compound & space group & case & observed & theory & remark & result \\
\hline
orthorhombic HfO2 & P21212, No. 18 & substitutional N on the O site (N_O) (site 3 of 3), 6.25% N-doped & - & DFT (PBEsol) & - & lattice parameter a 5.117 Å; lattice parameter b 5.118 Å; c 4.896 Å; mean dopant–neighbour distance over the 3 closest atoms 2.163 Å; change in average atomic volume 0.648 % \\
GaSb & - & film with its surfaces parallel to the (110) planes, ~13 Å thick & - & HSE06@PBE & - & theoretical min. direct gap 0.999 eV \\
monoclinic ordered Sn0.5Ge0.5Bi2Se4 & Cm, No. 8 & - & - & PET-OMAD-S+D3(BJ) (machine-learned potential) & - & lowest optical phonon frequency at Γ (imaginary shown as negative) 38.38 cm-1 \\
tetragonal CdPbSeS & I-4m2, No. 119 & - & - & DFT (r2SCAN) & - & formation energy per atom -0.61 eV atom⁻¹ \\
monoclinic Al6NbTi & C2/m, No. 12 & neutral vacancy on the Al sublattice (V_Al) (next to 8 Al, 1 Nb and 3 Ti), 24-site supercell, all Δμ = 0 relative to the elemental phases & - & DFT (r2SCAN) & - & defect formation enthalpy ΔH_f 2.91 eV \\
monoclinic ordered Ga0.25Al0.75As(010) & Cm, No. 8 & 9.9 Å thick layer & - & DFT (PBE) & - & ionization potential (IP) 5.36 eV \\
monoclinic Al4In3PAs6 & Cm, No. 8 & - & - & MACE-MPA-0 (machine-learned potential) & - & mean atomic volume 25.4 Å^3/atom \\
rhombohedral Al4In3LuO12 & R3, No. 146 & - & - & SevenNet-l3i5 (machine-learned potential) & - & isotropic aggregate V_S 3.758 km/s; θ_D^el 568.0 K \\
VNbO4 & Imm2 & (100) surface, 4.0 Å film & - & DFT (PBE) & - & surface formation energy 0.38 J/m^2 \\
orthorhombic Co2PdPt(110) & Pmmm, No. 47 & 6.5 Å thick layer & - & DFT (PBE) & - & mean nearest-neighbor separation 2.587 Å; film thickness measured between the outermost atomic centers 4.421 Å; shortest nearest-neighbor distance 2.572 Å \\
MnFe6 & C2/m & (001) surface, 21.6 Å film & - & MEAM (force field) & - & surface formation energy 2.36 J/m^2 \\
Hf3ZrO8 & Pmm2 & - & - & revPBE & - & theoretical width of the largest electronic gap close to E_F 4.445 eV; theoretical occupied-unoccupied gap 4.445 eV \\
ordered Bi3SbSe3.5S2.5 & - & free-standing 2D crystal & - & MACE-MPA-0 (machine-learned potential) & - & ΔE_mix vs. isostructural 2D Bi3SbSe6 and 2D Bi3SbS6 2.168 meV per atom \\
NaCl-type YSb(001) & - & 9.2 Å thick layer & - & DFT (PBE) & - & electron work function 3.86 eV \\
wurtzite AlAs & P63mc & - & AlAs (F-43m): volume 22.67 Å³/atom (diffraction) & MS2 & - & mean atomic volume 23.0 Å^3/atom \\
gamma-FeNaO2 & - & substitutional Ni on the Fe site (Ni_Fe), 1/8 substitution & - & DFT (r2SCAN) & - & substitution energy E_sub 2.11 eV \\
cubic perovskite BaMoO3 & Pm-3m & neutral Ba-on-Mo antisite, 35-atom cell & - & DFT-LDA & - & electronic DOS in a window of about ±0.4 eV centered on the Fermi energy 0.321 states/eV per atom \\
Y2ScAlN4 & R3m & - & - & DFT-LDA & doubtful: it includes the strain energy of another functional's geometry & formation energy per atom -2.11 eV atom⁻¹ \\
rock-salt BaO(110) & - & 9.9 Å thick layer & BaO (Fm-3m): ionisation energy 5 eV (photoemission threshold) & HSE06@PBE & - & ionization potential (IP) 3.77 eV \\
tetragonal ordered CdSe0.8Te0.2(100) & I-4m2, No. 119 & 4.5 Å thick layer & - & DFT (PBE) & - & surface formation energy 0.20 J/m^2 \\
orthorhombic ordered Ta0.25Nb0.75Ru & Cmmm, No. 65 & - & - & DFT (r2SCAN) & - & electronic DOS in a window of about ±0.2 eV centered on the Fermi energy 0.755 states/eV per atom \\
orthorhombic TaCrO4(100) & Cmmm, No. 65 & 9.7 Å thick layer & - & vdW-DF-C09 & - & electronic DOS in a window of about ±0.2 eV centered on the Fermi energy 0.408 states/eV per atom; spin polarisation of the electronic states near the Fermi level 67.44 %; max. atomic spin moment m_s 2.925 Bohr magnetons \\
Heusler LiPd2Ge & Fm-3m & neutral Li-on-Pd antisite, 32-atom cell, from the pure elements & - & r2SCAN+D3(BJ) & - & defect formation enthalpy ΔH_f 0.09 eV \\
monoclinic ZnHg2SSe2(010) & Cm, No. 8 & 4.2 Å thick layer & - & DFT (PBEsol) & - & theoretical min. direct gap 1.628 eV \\
ReTiS4 & - & free-standing 2D crystal, in-plane strain ε_xx = ε_yy = -0.75% & - & DFT (PBE) & - & electronic DOS in a window of about ±0.4 eV centered on the Fermi energy 0.318 states/eV per atom \\
InBiSe3 & - & substitutional Ca on the In site (Ca_In) in a sheet, biaxial ε_∥ = -0.8%, doping level 1 in 7 & - & DFT-LDA & doubtful & electron work function 6.49 eV \\
cubic RbBH4 & F-43m, No. 216 & - & - & hybrid DFT (HSE06) & - & theoretical electronic band gap 7.39 eV \\
BaPbTi2O6 & I4mm & neutral Li interstitial, 30-atom cell, from the pure elements & - & DFT (PBE) & doubtful: it includes the strain energy of another functional's geometry & defect formation enthalpy ΔH_f 0.47 eV \\
rhombohedral GaInNAs & R3m, No. 160 & neutral vacancy on the In sublattice (V_In), 28-site supercell, all Δμ = 0 relative to the elemental phases & - & DFT (PBE) & - & defect formation enthalpy ΔH_f 3.10 eV \\
orthorhombic GeSi5(100) & Imm2, No. 44 & hydrogen-terminated film, 7.7 Å thick & - & DFT (PBEsol) & - & EA 3.59 eV \\
zinc-blende GaP & F-43m & (110) surface, 11.5 Å film & electron affinity 3.45 eV (single crystal, (110) face, cleaved surface, approximate preliminary value, photoemission) & DFT (PBEsol) & - & EA 4.28 eV \\
HfTiS2Se2 & Pm & sheet, 2 layers & - & PBE+D3(BJ) & - & mean nearest-neighbor separation 2.496 Å; geometric thickness (center to center of the outermost atoms) 9.086 Å; mean spacing of neighbouring layers 5.894 Å \\